Compound  Space group  experiment  Functional  Remark  Result
Rb4Ge(P2S6)2  C2/c  -  optB88-vdW  -  unit-cell parameter a 12.176 angstrom; b 7.990 angstrom; c-axis lattice parameter 23.677 angstrom; crystallographic angle β 99.92 deg
1T-SnSe2  P-3m1  a = 3.811 Å (CdI2 type (C6))  OFR2  -  unit-cell parameter a 3.817 angstrom; c-axis lattice parameter 6.283 angstrom
ScNi  Pm-3m  a = 3.171 Å (CsCl type)  r2SCAN+D4  -  unit-cell parameter a 3.137 angstrom
CsGdCdSe3  Cmcm  a = 4.278, b = 15.832, c = 11.155 Å (153 K, diffraction, on the paper's own axes)  vdW-DF3-opt2  -  unit-cell parameter a 4.281 angstrom; b 15.731 angstrom; c-axis lattice parameter 11.115 angstrom
Ti5Ge3  P63/mcm  a = 7.537, c = 5.223 Å (Mn5Si3 type, X-ray diffraction)  revTPSS  -  unit-cell parameter a 7.509 angstrom; c-axis lattice parameter 5.154 angstrom
BaHgSe2  Pmc21  a = 4.358, b = 14.881, c = 7.59 Å (153 K, diffraction, on the paper's own axes)  LDA  -  unit-cell parameter a 4.309 angstrom; b 14.551 angstrom; c-axis lattice parameter 7.428 angstrom
SrCrO4 (strontium chromate(VI))  P21/c  a = 7.065, b = 7.376, c = 6.741 Å (monazite-type, P21/n setting, powder XRD, on the paper's own axes)  optB86b-vdW  -  unit-cell parameter a 6.727 angstrom; b 7.390 angstrom; c-axis lattice parameter 8.596 angstrom; crystallographic angle β 126.71 deg
cobalt triphosphide skutterudite  -  a = 7.705 Å (skutterudite)  r²SCAN  -  unit-cell parameter a 7.701 angstrom
perovskite YTiO3  Pnma  a = 5.692, b = 7.623, c = 5.343 Å (290 K, X-ray diffraction, on the paper's own axes)  MS2  -  unit-cell parameter a 5.707 angstrom; b 7.589 angstrom; c-axis lattice parameter 5.309 angstrom
B3 beryllium monosulfide  -  a = 4.865 Å (sphalerite, 298 K)  SCAN  -  unit-cell parameter a 4.862 angstrom
NbI5 (niobium(V) iodide)  P-1  a = 7.591, b = 10.322, c = 6.977 Å (X-ray diffraction, on the paper's own axes)  RPBE  it relaxed far from the starting structure  unit-cell parameter a 8.737 angstrom; b 10.106 angstrom; c-axis lattice parameter 12.133 angstrom; unit-cell parameter α 113.99 deg; crystallographic angle β 82.02 deg; angle between the a and b axes 122.21 deg
B2 GdRh  -  a = 3.442 Å (CsCl type)  optB88-vdW  -  unit-cell parameter a 3.452 angstrom
Sc5Sn3  P63/mcm  a = 8.35, c = 6.055 Å (diffraction)  PBE0  -  unit-cell parameter a 8.400 angstrom; c-axis lattice parameter 6.082 angstrom
smithsonite (zinc(II) carbonate)  -  a = 4.653, c = 15.025 Å (calcite type (smithsonite), 299 K, X-ray diffraction)  vdW-DF-cx  -  unit-cell parameter a 4.669 angstrom; c-axis lattice parameter 14.894 angstrom
ordered Ba0.9Sr0.1TiO3  P4  -  r2SCAN+D4  -  unit-cell parameter a 8.855 angstrom; c-axis lattice parameter 8.142 angstrom
LiEuPSe4  Ama2  a = 10.559, b = 10.415, c = 6.492 Å (crystal structure refinement, on the paper's own axes)  rVV10  -  unit-cell parameter a 9.827 angstrom; b 9.928 angstrom; c-axis lattice parameter 7.385 angstrom